Computed values

compound, symmetry, system, functional, result, experimental value
Lu2SI2, R-3m, -, "r2SCAN+rVV10, for its lowest face", surface energy 0.13 J/m^2; work function 3.36 eV, -
orthorhombic HfTiN(010) slab, No. 65, -, r²SCAN, specific surface energy 2.5 J/m^2, -
In2AlP3, Imm2, "(010) surface, against: InP", r²SCAN, semi-local DFT ionization potential (IP) 5.49 eV; semilocal EA 3.68 eV, -
CuGeAsSe, R3m, -, HSE06+D3, heat of formation -0.2 eV per atom, -
rhombohedral P4O9, No. 167, -, DD-r2SCANH, calculated energy gap 9.0 eV, -
B4 ZnO, -, Ge at the O position (Ge_O), "r2SCAN, against HSE06's band edges", photon energy ħω_max at the maximum of the defect emission band 0.37 eV; classical capture barrier 0.02 eV, -
1T-ZrS2, -, -, r2SCAN+D4, volume 23 Å^3/atom, -
CaIrO3-type Al2O3, -, -, r2SCAN+rVV10, heat of formation -3.1 eV per atom, "Al2O3 (R-3c): formation enthalpy = -1675 kJ/mol, or -3.473 eV/atom (298.15 K)"